Computed values

PBE gives AlRhCu2 [P4/mmm] a formation enthalpy of -0.44 eV atom⁻¹. PW91 predicts that monoclinic ordered Cd0.25Mg0.75O [Cm] (remark: doubtful) has a mh* (harmonic average over directions) of 2.342 m_0. GW (G0W0@PBE) gives zinc blende Si0.5Ge0.5 (+3.6% shear, axes [110] and [001]) a calculated minimum direct band gap of 2.208 eV. PBE gives tetragonal lead zirconium titanium oxide (Pb3ZrTi2O9) [P4mm] (biaxially strained by +3% in the (001) plane) a calculated minimum direct band gap of 1.641 eV. rev-vdW-DF2 predicts that hexagonal GST225 [P-3m1] has a V/N of 30.1 Å^3/atom. r2SCAN predicts that tetragonal niobium vanadium carbide (NbVC2) [P4/mmm] has a density of electronic states g(E) within roughly 0.2 eV on either side of the Fermi level of 0.492 states/eV per atom and an average vF of 5.292 10⁵ m/s. r2SCAN gives PbMn2GeO6 [P4mm] (remark: doubtful: it includes the strain energy of another functional's geometry) a formation enthalpy of -1.56 eV atom⁻¹. r2SCAN gives monoclinic ZnCd3S3Se [Pm] a cell parameter a of 6.720 Å, a lattice parameter b of 4.120 Å, a unit-cell parameter c of 7.143 Å, a calculated density of 4.851 g/cm³, an average nearest-neighbour interatomic distance of 2.455 Å and a conventional unit cell angle β of 90.20 °. r2SCAN+D4 predicts that orthorhombic gallium aluminum oxide (GaAlO3) [Pnma] (remark: doubtful: it includes the strain energy of another functional's geometry) has an E − E(R3) of 85.91 meV atom⁻¹. PBEsol predicts that cubic Ni7Ru intermetallic [Im-3m] (using the Fe7Ru cell parameters) has an average nearest-neighbour interatomic distance of 2.465 Å and an average distance from the Ni site to its 8 nearest neighbors of 2.465 Å. As measured, unstrained TlBr (cubic, Pm-3m) has an electron mass of 0.5 m_e (polaron). r2SCAN gives NaCl-type thallium monobromide (using the TlI cell parameters) an average electron effective mass of 0.39 m_0. PBEsol predicts that tetragonal Cs2Mg5Sn3 intermetallic [I4/mmm] has a V/N of 30.7 Å^3/atom. PBE predicts that tetragonal strontium lead titanium oxide (SrPbTi2O6) [P4mm] has a V/N of 12.9 Å^3/atom. Experimentally, unstrained SiO2 (C2/c) has a volume of 17.22 Å³/atom (diffraction). Tersoff (force field) gives SiO2 [C2/c] (+1.6% biaxial strain in the (010) plane) a V/N of 16.3 Å^3/atom. PBE+D3(BJ) predicts that In3GaSe4 [P3m1] has a V/N of 28.0 Å^3/atom. PBEsol predicts that HfVSe4 [Pc] has a magnetization M of 0.17 Bohr magnetons per atom. r2SCAN predicts that orthorhombic TiNiSi [Pnma] (+1% biaxial strain in the (001) plane) has a density of electronic states g(E) within roughly 0.4 eV on either side of the Fermi level of 0.491 states/eV per atom. PBEsol predicts that monoclinic magnesium manganese telluride (MgMnTe2) [Cm] (uniaxial strain ε = +1.5% along [001]) has a largest local magnetic moment (spin contribution) of 4.137 μ_B, a strain energy per atom of 0.841 meV atom⁻¹ and an applied uniaxial stress (σ > 0 for tension) of 0.575 GPa. In the lab, GaP (F-43m) shows a volume of 20.24 Å³/atom (diffraction). LDA gives wurtzite gallium monophosphide [P6_3mc] a V/N of 19.7 Å^3/atom. GFN1-xTB (tight binding) gives rhombohedral SnCSi6 [R3m] (biaxially strained by +1.5% in the (0001) plane) a V/N of 20.1 Å^3/atom. HSE06@PBE gives Cs2AgAlF6 [Fm-3m] a calculated bandgap of 5.62 eV. As measured, unstrained W0.5Mo0.5S2 (alloy, P63/mmc) has a smallest direct gap of 1.92 eV (80 K, reflectance). GFN1-xTB (tight binding) predicts that hexagonal ordered W0.5Mo0.5S2 [P-6m2] (uniaxial strain ε = -1% along [1-100]) (remark: doubtful: it relaxed to a cell whose proportions differ from the given one's by over 8%) has a calculated minimum direct band gap of 1.168 eV. PBEsol gives tetragonal strontium gallium tantalate (Sr2GaTaO6) [I4/m] a formation enthalpy of -2.89 eV atom⁻¹. PW91 gives hexagonal VScPSb [P6_3mc] (at a pressure of 5 GPa) (remark: doubtful) a density of electronic states g(E) within roughly 0.2 eV on either side of the Fermi level of 0.306 states/eV per atom.